revPBE predicts that Ti3Sn (Pm-3m) has an electronic DOS g(E$_F$) of 1.224 states/eV per atom and a Fermi velocity averaged over the Fermi surface of 1.906 10⁵ m/s. When unstrained NaBr (NaCl structure, Fm-3m) is measured, the bulk modulus is 19.9 GPa (298 K, adiabatic). DFT-PBEsol predicts that NaBr (Fm$\bar{3}$m, cubic) (on the lattice of AgBr) has a bulk modulus B$_0$ of 38 GPa. MACE-MPA-0 (machine-learned potential) gives Pd3Bi2Se2 (C2/m) (+3% biaxial strain in the (010) plane) an average volume per atom of 23 Å³ per atom. When unstrained BaTiO3 (Pm-3m) is measured, the band gap is 3.41 eV (thermal gap from high-temperature equilibrium conductivity (above 600 C), conductivity minimum vs PO2). r²SCANh gives cubic perovskite BaTiO$_3$ (+1% uniaxial strain along [111]) a calculated VBM–CBM gap of 2.8 eV. MACE-MPA-0 (machine-learned potential) predicts that HfNiSi$_2$ (P4/mmm, tetragonal) has a bulk modulus B$_0$ of 175 GPa. DFT-PBE predicts that Zn3S2Te (I-4m2) (-4.5% biaxial strain in the (001) plane) has a calculated VBM–CBM gap of 0.7 eV. DFT-PBE gives ordered RbBr$_{0.5}$I$_{0.5}$ (P4/mmm, tetragonal) a bulk modulus B$_0$ of 12 GPa. DFT (LDA) predicts that GeSi$_2$O$_6$ (C222, orthorhombic) (+1% uniaxial strain along [001]) has a CBM effective mass of 0.54 m_0. DFT-r2SCAN predicts that YSc$_2$In$_2$N$_5$ (Immm, orthorhombic) has a CBM effective mass of 0.37 m_0. DFT (LDA) gives La$_2$RuAlO$_6$ (Fm$\bar{3}$m, cubic) a net spin moment of 0.0 μB/atom. Measurements on SiC (6H, P63mc) find a hole mass of 1 m_e (p-type, Hall measurements). DFT-PBEsol gives 24R-SiC (R3m, rhombohedral) a harmonic mean of the directional hole effective masses of 0.618 m_0. PBE+D3(BJ) predicts that HfSSe (P2/m) (-1% uniaxial strain along [001]) has a maximum first-shell bond length around sulfur of 2.543 Å and a ⟨ε$_⊥$⟩ of 0.170 %. DFT-r2SCAN gives Li$_3$AuMn$_2$O$_4$ (Fddd, orthorhombic) a maximum local spin moment of 4.150 Bohr magnetons. As measured, Ba2BiTaO6 (R-3) has a band gap of 3.2 eV (film, 40 nm, optical absorption). DFT-PBEsol predicts that monoclinic Ba$_2$BiTaO$_6$ has a calculated direct gap E$_g$,dir of 2.436 eV. optB86b-vdW predicts that GaPb (R$\bar{3}$m, rhombohedral) (remark: doubtful: it includes the strain energy of another functional's geometry) has an enthalpy of formation of 0.1 eV/atom. DFT-PBE predicts that a 2D sheet of ordered TaWSe$_{1.5}$S$_{0.5}$Te$_2$ has an E$_{vac}$ − E$_{VBM}$ of 5.0 eV.